WC gives Cd2Ca in Imma, no. 74 a density of states N(E) averaged over approximately EF ± 0.2 eV of 0.602 states/eV per atom.

GGA-PBEsol gives Co3TeO6 in R3 (remark: not the ground state) a density of states N(E) averaged over approximately EF ± 0.2 eV of 0.921 states/eV per atom, a DOS spin polarization near EF of -89.31 % and a largest atomic spin magnetic moment of 2.478 μ_B. In the lab, Co3TeO6 (R3) shows an ordered moment of 2.87 μB (for Co, 1.5 K, neutron powder diffraction).

SevenNet-l3i5 (machine-learned potential) predicts that InGa3Al2N6 in Pm has an elastic-constant Debye temperature TD of 577.9 K.

PET-OMat-S (machine-learned potential) gives Ni2ZrHfSi4 in Pm, no. 6 (+1.5% biaxial strain in the (001) plane) a volume per atom of 14.5 Å^3/atom.

GGA-PBEsol gives B2 RuZr in Pm-3m, no. 221 a volume per atom of 16.9 Å^3/atom. Experiment gives it a volume of 17.21 Å³/atom (diffraction).

MS2 predicts that NbZrO4 in Pmn21 (remark: doubtful: it includes the strain energy of another functional's geometry) has a formation energy from the elements of -3.00 eV atom⁻¹.

RPBE gives TiCuCsN2 in P-4m2, no. 115 a reciprocal of the direction-averaged inverse hole effective mass of 1.367 m_0.

GLLB-SC predicts that TiSi7C8 in P3m1, no. 156 has a calculated direct band gap of 2.462 eV.

RPBE predicts that Sr3Hf2O7 in I4/mmm (on the lattice of Sr3Ti2O7) has an effective mass of electrons of 0.45 m_0.

GGA-PBE predicts that Sn3CaBa2O9 in P4/mmm, no. 123 (on the lattice of Ba2CaTi3O9) has a reciprocal of the direction-averaged inverse hole effective mass of 2.295 m_0.

HSEsol predicts that Ti2N2O in Cmc21, no. 36 (-3% uniaxial strain along [100]) has a calculated direct band gap of 3.228 eV.

r²SCAN gives ZnHgSe2 in P-4m2 a formation energy from the elements of -0.55 eV atom⁻¹.